Calculated properties

When rhombohedral Bi<sub>2</sub>AlRuO<sub>6</sub> [R-3, no. 148] is calculated with SevenNet-l3i5 (machine-learned potential), the cell volume per atom is 11.9 Å^3/atom.
When monoclinic TiSn<sub>2</sub>S<sub>6</sub> [C2/m, no. 12] is calculated with LDA, the cell volume per atom is 20.4 Å^3/atom.
We ran PBEsol on tetragonal Co<sub>2</sub>NiPtSi<sub>8</sub> [I4/mmm, no. 139] and found that its cell volume per atom is 13.4 Å^3/atom.
We ran PBE+D3(BJ) on TaNbS4 [P2/m] and found that its cell volume per atom is 18.3 Å^3/atom.
We ran r²SCAN on Pb8SnSiGe2 [I4/mmm] and found that its cell volume per atom is 31.3 Å^3/atom.
We ran PBE on monoclinic Mg<sub>4</sub>Zn<sub>3</sub>HgSe<sub>2</sub>Te<sub>6</sub> [Cm, no. 8] and found that its cell volume per atom is 31.0 Å^3/atom.
We ran SevenNet-l3i5 (machine-learned potential) on rhombohedral ScAlGa<sub>2</sub>O<sub>6</sub> [R3, no. 146] and found that its cell volume per atom is 10.1 Å^3/atom.
In experiments on MoNi4 (I4/m), the volume is 11.66 Å³/atom (diffraction). When D1a MoNi<sub>4</sub> is calculated with PET-OMat-S (machine-learned potential), the cell volume per atom is 11.6 Å^3/atom.
We ran MACE-MPA-0 (machine-learned potential) on Sc2TaNbO8 [P2] and found that its cell volume per atom is 12.0 Å^3/atom.
We ran PBEsol on MgZnS2 [Cm] and found that its cell volume per atom is 20.9 Å^3/atom.
We ran MACE-MPA-0 (machine-learned potential) on orthorhombic TaWC<sub>2</sub> [Pmm2, no. 25] and found that its cell volume per atom is 10.8 Å^3/atom.
When BeZn2SSe2 [P3m1] is calculated with PBEsol, the cell volume per atom is 19.6 Å^3/atom.
We ran rigid-ion Morse (force field) on tetragonal Zr<sub>3</sub>SnO<sub>8</sub> [I-42m, no. 121] and found that its cell volume per atom is 11.1 Å^3/atom.
Experimentally, Li2MgPb (Fm-3m) has a volume of 19.49 Å³/atom (diffraction). We ran PET-OMat-S (machine-learned potential) on Li2MgPb [P63/mmc] and found that its cell volume per atom is 22.7 Å^3/atom.
When InBAl2P4 [Pmm2] is calculated with PBEsol, the cell volume per atom is 18.9 Å^3/atom.
Experiment gives InAs (F-43m) a volume of 27.79 Å³/atom (diffraction). When orthorhombic InAs [Cmc2<sub>1</sub>, no. 36] is calculated with PBE, the cell volume per atom is 29.4 Å^3/atom.
We ran PET-OMat-S (machine-learned potential) on zinc-blende AlP [F-43m, no. 216] and found that its cell volume per atom is 20.9 Å^3/atom.
Measurements on FeSiO3 (Pbca) find a volume of 10.94 Å³/atom (297 K, diffraction). We ran PBE on C2/c clinoferrosilite (FeSiO<sub>3</sub>) and found that its cell volume per atom is 11.5 Å^3/atom.
When Ca4Li7Al [P2/m] is calculated with PBEsol, the cell volume per atom is 25.6 Å^3/atom.
As measured, Sn (I41/amd) has a volume of 27.06 Å³/atom (298 K, diffraction). When beta-Sn is calculated with SevenNet-l3i5 (machine-learned potential), the cell volume per atom is 28.4 Å^3/atom.
We ran PET-OMat-S (machine-learned potential) on hexagonal HfMoN<sub>2</sub> [P-6m2, no. 187] and found that its cell volume per atom is 10.7 Å^3/atom.
When Al4As2PSb [Cm] is calculated with GFN1-xTB (tight binding), the cell volume per atom is 22.3 Å^3/atom.
Measurements on PdGe (Pnma) find a volume of 15.75 Å³/atom (diffraction). We ran CHGNet 0.3.0 (machine-learned potential) on MnP-type PdGe [Pnma] and found that its cell volume per atom is 16.7 Å^3/atom.
When trigonal In<sub>2</sub>CO [P3m1, no. 156] is calculated with PBE, the cell volume per atom is 17.1 Å^3/atom.
We ran LDA on monoclinic SnPbGe<sub>2</sub>Se<sub>4</sub> [Pm, no. 6] and found that its cell volume per atom is 23.7 Å^3/atom.
When triclinic Cu<sub>5</sub>SbAsO<sub>10</sub> [P1, no. 1] is calculated with PBEsol (remark: doubtful), the cell volume per atom is 11.8 Å^3/atom.
Experiment gives NaGa4 (I4/mmm) a volume of 20.17 Å³/atom (diffraction). We ran r²SCAN on NaGa4 [I4/mmm] and found that its cell volume per atom is 19.5 Å^3/atom.
As measured, In2Si2O7 (C2/m) has a volume of 11.89 Å³/atom (300 K, diffraction). We ran PBEsol on monoclinic In<sub>2</sub>Si<sub>2</sub>O<sub>7</sub> [C2/m, no. 12] and found that its cell volume per atom is 12.1 Å^3/atom.
When orthorhombic Nb<sub>3</sub>N<sub>5</sub> [Cmcm, no. 63] is calculated with PBE, the cell volume per atom is 13.0 Å^3/atom.
We ran PET-OMat-S+D3(BJ) (machine-learned potential) on trigonal AuCuI<sub>2</sub> [P3m1, no. 156] and found that its cell volume per atom is 29.5 Å^3/atom.
We ran PET-MAD-S 1.6 (machine-learned potential) on cubic Mg<sub>3</sub>As<sub>2</sub>P<sub>4</sub> [P-43m, no. 215] and found that its cell volume per atom is 22.0 Å^3/atom.
Measurements on Ge (Fd-3m) find a volume of 22.64 Å³/atom (298 K, diffraction). We ran PW91 on hexagonal-diamond Ge [P63/mmc] and found that its cell volume per atom is 24.1 Å^3/atom.